compound  space group  functional  remark  atomic volume [Å³ per atom]  observed
Ba4SnPbO8  Cmmm  LDA  -  16.6  -
α-CsCl  Pm-3m  PBE+D3(BJ)  -  35.6  volume = 34.84 Å³/atom (diffraction)
SnGe2Si5  Pm  PBE  -  22.9  -
PdPtSn8  C222  PBEsol  -  23.5  -
MgSiO3  C2/m  SevenNet-0 (machine-learned potential)  -  10.4  MgSiO3 (Pbca): volume = 10.41 Å³/atom (diffraction)
Be4Se3S  P-43m  PBEsol  -  16.2  -
InTl2GaSe4  P2/m  PBEsol  -  24.9  -
bcc Ta  -  LDA  -  17.2  volume = 18.01 Å³/atom (diffraction)
Rb2BrI  P4/mmm  revPBE  -  45.0  -
RhNiPb4  I422  PET-OMat-S (machine-learned potential)  -  22.6  -
Li2CuW2O8  P-1  PBE  -  11.3  volume = 10.64 Å³/atom (diffraction)
SnGeSi10  Cm  LDA  -  21.2  -
K2NiF4-type Ba2RuO4  -  PBE  -  15.6  -
K2CdSiSe4  I-4  PBE  -  31.2  -
Sn3CSi20  P3m1  PBE  -  20.9  -
tetragonal ZrO2  -  rigid-ion Morse (force field)  doubtful  11.0  volume = 11.16 Å³/atom (diffraction)
CuGaS2  Pmn2_1  PET-MAD-S 1.6 (machine-learned potential)  -  18.8  CuGaS2 (I-42d): volume = 18.75 Å³/atom (diffraction)
Y2ScAlN4  Cm  MACE-MPA-0 (machine-learned potential)  -  12.4  -
Na2Ba6BiSbO12  R-3  LDA  -  16.4  -
MgCdCu4Si2Se8  Pm  PBEsol  -  21.8  -
In8AsPSb6  Imm2  PBE  -  34.3  -
SnGeO2  P4mm  LDA  -  14.9  -
Pd2Pt2Si3Ge  Pm  LDA  -  14.9  -
W2S3Se  P2/m  rev-vdW-DF2  -  18.6  -
Hf2TiN3  I4/mmm  PET-OMat-S (machine-learned potential)  -  11.1  -
Ti2NbSnS8  P-1  PBE+D3(BJ)  -  19.6  -
Li3InGa  R3m  PBE  -  17.3  -
Ti2SiGeN4O2  P1  PBE  -  15.1  -
CsSnI2Br perovskite  P4/mmm  PBEsol  -  43.9  -
SnO2  P-3m1  SevenNet-l3i5+D3(BJ) (machine-learned potential)  -  13.3  SnO2 (P42/mnm): volume = 11.92 Å³/atom (diffraction)
WTeS  C2/m  PBE+D3(BJ)  -  21.1  -
Tl2SeS  Ima2  PET-OMat-S (machine-learned potential)  -  29.1  -